First-principles data

Within GW (G0W0@PBE), ScInGeSiO7 in P1, #1 is found to have a calculated bandgap of 5.3 eV.

Within PBE, M'-YTaO4 is found to have a calculated bandgap of 4.1 eV. In the lab, it shows an optical gap of 5.1 eV (at an unstated temperature, from absorption and luminescence, on a powder).